We ran DFT-LDA on cubic Mg₃ZnO₄ [Pm3̄m, no. 221] and found that its V/N is 9.1 Å³/atom.
When hexagonal NbSSe [P6₃mc, no. 186] is calculated with DFT-LDA, the V/N is 19.6 Å³/atom.
We ran SevenNet-l3i5 (machine-learned potential) on SnSiO4 [P-421m] and found that its V/N is 10.2 Å³/atom.
We ran MACE-MPA-0 (machine-learned potential) on rhombohedral AuCrS₂ [R3̄m, no. 166] (remark: not the ground state) and found that its V/N is 17.8 Å³/atom. In experiments on AuCrS2 (R3m), the volume is 18.78 Å³/atom (diffraction).
We ran CHGNet 0.3.0 (machine-learned potential) on cubic lead zirconium oxide [Pm3̄m, no. 221] and found that its V/N is 14.9 Å³/atom. Measurements on PbZrO3 (Pbam) find a volume of 14.25 Å³/atom (300 K, diffraction).
When trigonal TaNbMo₂Co₈ [P3m1, no. 156] (-1% uniaxial strain along [1-100]) is calculated with r²SCAN (remark: doubtful), the V/N is 12.6 Å³/atom.
When monoclinic In₈N₅As₃ [Pm, no. 6] is calculated with PET-OMat-S (machine-learned potential), the V/N is 20.3 Å³/atom.
When ideal beta-cristobalite germanium oxide [Fd3̄m, no. 227] is calculated with GGA-PBE, the V/N is 22.0 Å³/atom. Experimentally, GeO2 (P42/mnm) has a volume of 9.26 Å³/atom (diffraction).
When cubic MgZnAl₄O₈ [F4̄3m, no. 216] (+1.5% biaxial strain in the (001) plane) is calculated with SevenNet-l3i5 (machine-learned potential), the V/N is 9.9 Å³/atom.
When tetragonal W₅Mo₂ [I4/mmm, no. 139] (+1.2% biaxial strain in the (001) plane) is calculated with PET-MAD-S 1.6 (machine-learned potential), the V/N is 16.1 Å³/atom.
When cubic Cs₂TlFeF₆ [Fm3̄m, no. 225] is calculated with DFT-LDA, the V/N is 18.0 Å³/atom.
When monoclinic In₇N₂P₃As₂ [Cm, no. 8] is calculated with MACE-MPA-0+D3(BJ) (machine-learned potential), the V/N is 23.1 Å³/atom.
When tetragonal FePtPd₂Ni₄ [P4mm, no. 99] is calculated with GGA-PBEsol, the V/N is 12.3 Å³/atom.
We ran GGA-PBEsol on tetragonal Ti₂CuNiAl₈ [P4/mmm, no. 123] and found that its V/N is 18.0 Å³/atom.
When Ru2AlNi [P2/m] (at 5 GPa) is calculated with DFT-LDA, the V/N is 12.3 Å³/atom.
We ran DFT-LDA on H2O [P42nm] (+2.4% uniaxial strain along [001]) and found that its V/N is 5.3 Å³/atom. As measured, unstrained H2O (R-3) has a volume of 8.32 Å³/atom (diffraction).